First-principles data

[rev-vdW-DF2] Ba2CrNbO2S4 (I4/mmm) (remark: not the ground state): theoretical band gap = 0.0 eV
[OFR2] PdTaZn2 (P4/mmm): theoretical band gap = 0.0 eV
[AM05] IrZr2 (I4/mcm): theoretical band gap = 0.0 eV; vs measured: band gap 0 eV (a metal, no gap)
[HSE] GePt2SnZr2 (R3m): theoretical band gap = 1.4 eV
[r2SCAN+SOC] Na2ScInBr6 (R3): theoretical band gap = 2.5 eV
[vdW-DF3-opt1] aluminum orthoniobate (F-43m): theoretical band gap = 4.9 eV
[r2SCAN+SOC] Au2CaMg (P4/mmm): theoretical band gap = 0.0 eV
[DFT-LDA] Al3Bi3Cd2Se3Zn (Cm): theoretical band gap = 0.0 eV
[r²SCAN] CdK2S4Sn (I-42m), P = 4.5 GPa: theoretical band gap = 2.8 eV; vs measured: CdK2S4Sn (monoclinic) at ambient pressure: band gap 2.2 eV
[HSE06+D3(BJ)] Pt2Se6Ti (P-3m1), P = 2 GPa: theoretical band gap = 0.0 eV
[mTASK] β-gallium monoselenide: theoretical band gap = 2.3 eV; vs measured: band gap 2.01 eV (295 K, photoluminescence peak)
[r2SCAN+D3(BJ)] zinc metatitanate (Cmc21): theoretical band gap = 2.8 eV; vs measured: ZnTiO3 (R-3): band gap 3.1 eV
[LDA (VWN)] BiSbSeTe2 (P2/m) (remark: doubtful: the gap is so narrow that the bands may be crossed or inverted): theoretical band gap = 0.1 eV
[HSE06+D3(BJ)] AlInS6Si2 (Cm): theoretical band gap = 1.9 eV
[HSE] CuPt-ordered AlInP2, under biaxial strain of -2% in the (0001) plane: theoretical band gap = 1.8 eV; vs measured: Al0.5In0.5P (alloy, F-43m): smallest direct gap 2.69 eV (film, 5 K)
[TASK] Al2STe2 (Imm2): theoretical band gap = 3.7 eV
[GLLB-SC] BrCoO6Sr (P312), +0.5% axial strain in the [0001] direction: theoretical band gap = 2.2 eV
[HSE] Gd2Si2O7 (C2/m), -0.75% biaxial strain in the (100) plane: theoretical band gap = 6.3 eV
[DFT-LDA] Li2N2Ti (P-3m1): theoretical band gap = 0.8 eV
[revM11] dicesium telluride (Fm-3m): theoretical band gap = 5.5 eV; vs measured: Cs2Te (Pnma): band gap 3.3 eV
[r²SCAN] Co4GeSi (P4/mmm), lattice fixed to that of Pt4GeSi: theoretical band gap = 0.0 eV
[mTASK] Al2GaIn2Sb5 (I-4m2): theoretical band gap = 1.2 eV
[TPSSh] Ag2HfO6W (R-3): theoretical band gap = 2.4 eV
[HSE] h-boron nitride: theoretical band gap = 5.5 eV; vs measured: band gap 6.4 eV (hexagonal, approximate)
[HSE] AlN4Sc3 (Pm-3m), P = 15 GPa: theoretical band gap = 1.3 eV
[GW (G0W0@r2SCAN)] Ba2CdO6Se (Fm-3m): theoretical band gap = 1.6 eV
[DFT-LDA] Ru2NiAl3 (P-3m1): theoretical band gap = 0.0 eV
[r²SCAN] CuV (P4/mmm): theoretical band gap = 0.0 eV
[r²SCAN] AlB2-type scandium diboride (P6/mmm), under biaxial strain of +1.6% in the (0001) plane: theoretical band gap = 0.0 eV; vs measured: unstrained ScB2 (P6/mmm): band gap 0 eV (a metal, no gap)
[DSH] cadmium carbodiimide (R-3m), +2.4% [11-20]/[1-100] shear strain: theoretical band gap = 4.5 eV
[HSE] AlGa2InP4 (P-42m), under biaxial strain of +0.5% in the (001) plane: theoretical band gap = 2.2 eV
[evGW0@PBEsol] Be3Cd2S3Se2 (Imm2): theoretical band gap = 2.9 eV